Calculated properties

monoclinic Cs2TlAsI6 (space group C2/m) / r2SCAN+rVV10 / volume: 44.4 Å³/atom
orthorhombic KSbO2 (space group Pbcm) / r2SCAN+rVV10 / volume: 19.8 Å³/atom
rock-salt RbBr (space group Fm-3m) / r2SCAN+rVV10 / volume: 40.1 Å³/atom; vs experiment: volume 40.65 Å³/atom (diffraction)
rhombohedral Na5Li3Nb8O24 (space group R3) / DFT-r2SCAN / volume: 11.6 Å³/atom
orthorhombic Re2O3NF2 (space group Pmmm) / r2SCAN+rVV10 / volume: 14.0 Å³/atom
Mg3Pt3Ge2Sb (space group I-4m2) / DFT-r2SCAN / volume: 19.2 Å³/atom
orthorhombic RbTaO2(OH)2 (space group Ama2) / DFT-r2SCAN / volume: 11.3 Å³/atom
PbPtO3 (space group Pnma) / DFT-r2SCAN / volume: 13.8 Å³/atom
orthorhombic Ni2MnO4 (space group Cmmm) / DFT-HSE06 / volume: 10.1 Å³/atom
cubic Tl2IBr (space group Fm-3m) / HSE06+D3 / volume: 33.0 Å³/atom
tetragonal Ag2GaSe2I (space group I-4m2) / r2SCAN+rVV10 / volume: 27.2 Å³/atom
tetragonal K2NaScF6 (space group I4/m) / DFT-r2SCAN / volume: 14.9 Å³/atom; vs experiment: K2NaScF6 (Fm-3m): volume 15.20 Å³/atom (diffraction)
cubic LiIn2AlF6 (space group Fm-3m) / DFT-r2SCAN / volume: 13.4 Å³/atom
triclinic CaZn(SeCN)4 (space group P-1) / DFT-r2SCAN / volume: 21.5 Å³/atom
YCBr (space group C2/m) / DFT-r2SCAN / volume: 22.3 Å³/atom
orthorhombic BaTiO3 (space group C222_1) / DFT-r2SCAN / volume: 13.7 Å³/atom; vs experiment: BaTiO3 (R3m): volume 12.84 Å³/atom (diffraction)
Mg2InAlTe4 (space group I-42m) / r2SCAN+rVV10 / volume: 32.0 Å³/atom
cubic Ir2BeGa (space group Fm-3m) / DFT-PBE / volume: 12.7 Å³/atom
hexagonal Li2CuP (space group P6_3/mmc) / r2SCAN+rVV10 / volume: 13.2 Å³/atom; vs experiment: volume 13.67 Å³/atom (150 K, diffraction)
tetragonal LaZnSb2 (space group P4/nmm) / r2SCAN+rVV10 / volume: 26.1 Å³/atom
InTiTaO6 (space group Pna21) / DFT-r2SCAN / volume: 11.5 Å³/atom
monoclinic FrUTaO6 (space group P2_1), spin polarization neglected / DFT-r2SCAN / volume: 17.6 Å³/atom
NaCu5S3 (space group P6322) / DFT-r2SCAN / volume: 16.2 Å³/atom
orthorhombic KSbTe (space group Cmme) / r2SCAN+rVV10 / volume: 37.0 Å³/atom
CsBiSbF7 (space group P1) / DFT-r2SCAN / volume: 19.6 Å³/atom
trigonal K2Al2As2O7 (space group P3) / r2SCAN+rVV10 / volume: 15.9 Å³/atom
cubic BiPdTe (space group P2_13) / r2SCAN+rVV10 / volume: 24.9 Å³/atom
trigonal Tl2O (space group P-3m1) / r2SCAN+rVV10 / volume: 22.8 Å³/atom; vs experiment: Tl2O (R-3m): volume 22.51 Å³/atom (diffraction)
Sr3Ti3O6(BO3)2 (space group P-62m) / DFT-r2SCAN / volume: 12.1 Å³/atom
monoclinic PClO3 (space group P2_1) / r2SCAN+rVV10 / volume: 15.4 Å³/atom
triclinic La9Sc7O24 (space group P-1) / DFT-r2SCAN / volume: 13.8 Å³/atom
double perovskite Ca2ZnWO6 / r2SCAN+rVV10 / volume: 11.5 Å³/atom